{"compound": "Ag3 Mn1 O8 P2", "space_group": "P-1, triclinic", "system": "neutral missing oxygen atom (VO) (site 1 of 4), 42-atom cell", "method": "HSE06", "calculated widest gap near the Fermi level [eV]": 1.967, "calculated gap between filled and empty levels [eV]": 1.967, "net spin moment of the cell [μB]": 12, "largest spin moment on one atom [μB]": 4.258}
{"compound": "NaGaGeO4", "space_group": "I-4", "system": "Al substituting for Ga, 1 in 5", "method": "HSE06", "calculated widest gap near the Fermi level [eV]": 5.351, "calculated gap between filled and empty levels [eV]": 5.351}
{"compound": "H4 Na2 Ni1 O10 Se2", "space_group": "P-1, triclinic", "method": "DD-r2SCANH", "calculated widest gap near the Fermi level [eV]": 7.428, "calculated gap between filled and empty levels [eV]": 7.428, "largest spin moment on one atom [μB]": 1.822}
{"compound": "tungsten molybdenum sulfide (WMoS4)", "space_group": "Cm, monoclinic", "system": "substitutional scandium impurity at the molybdenum site (ScMo) (site 1 of 2), 1 in 6", "method": "r2SCAN+D3(BJ)", "calculated widest gap near the Fermi level [eV]": 0.245, "calculated gap between filled and empty levels [eV]": 0.000, "experiment": "undoped WMoS4 (alloy, P63/mmc): band gap 1.4 eV (photoluminescence at ambient conditions)"}
{"compound": "H1 K3 Te1", "space_group": "Pm-3m, cubic", "system": "neutral native hydrogen interstitial (H_i), 40-atom cell", "method": "r2SCAN+D3(BJ)-ATM", "calculated widest gap near the Fermi level [eV]": 1.959, "calculated gap between filled and empty levels [eV]": 0.000}
{"compound": "Pb5 S2 Se3", "space_group": "C2/m, monoclinic", "system": "substitutional indium impurity at the lead site (InPb) (next to 6 Se), 1 in 15", "method": "HSE06", "calculated widest gap near the Fermi level [eV]": 0.737, "calculated gap between filled and empty levels [eV]": 0.000}
{"compound": "S1 Sb2 Se2", "space_group": "R3m, rhombohedral", "method": "r2SCAN+D3(BJ)", "calculated widest gap near the Fermi level [eV]": 0.533, "calculated gap between filled and empty levels [eV]": 0.533, "experiment": "S1 Sb2 Se2 (alloy, Pnma): band gap 1.25 eV (nanostructure, optical absorption)"}
{"compound": "CrVO4-type AlPO4", "method": "AM05", "calculated widest gap near the Fermi level [eV]": 5.280, "calculated gap between filled and empty levels [eV]": 5.280, "experiment": "AlPO4 (phase not stated): optical gap 8.1 eV"}
{"compound": "As1 Cs2 P1 Sr2", "space_group": "P4mm, tetragonal", "method": "HISS", "calculated widest gap near the Fermi level [eV]": 1.977, "calculated gap between filled and empty levels [eV]": 1.977}
{"compound": "N4 Si1 Sn1 Zn2", "space_group": "Pmn21, orthorhombic", "method": "DSH", "calculated widest gap near the Fermi level [eV]": 2.991, "calculated gap between filled and empty levels [eV]": 2.991}
{"compound": "Cd1 Mg1 S1 Se1", "space_group": "Cm, monoclinic", "system": "substitutional beryllium impurity at the magnesium site (BeMg) (next to 1 S and 3 Se), 1 in 8", "method": "HSE06", "calculated widest gap near the Fermi level [eV]": 2.626, "calculated gap between filled and empty levels [eV]": 2.626}
{"compound": "trigonal Se", "space_group": "P3121", "method": "GW (G₀W₀@r2SCAN)", "calculated widest gap near the Fermi level [eV]": 1.274, "calculated gap between filled and empty levels [eV]": 1.274, "experiment": "band gap 1.8 eV (hexagonal selenium, quoted experimental value)"}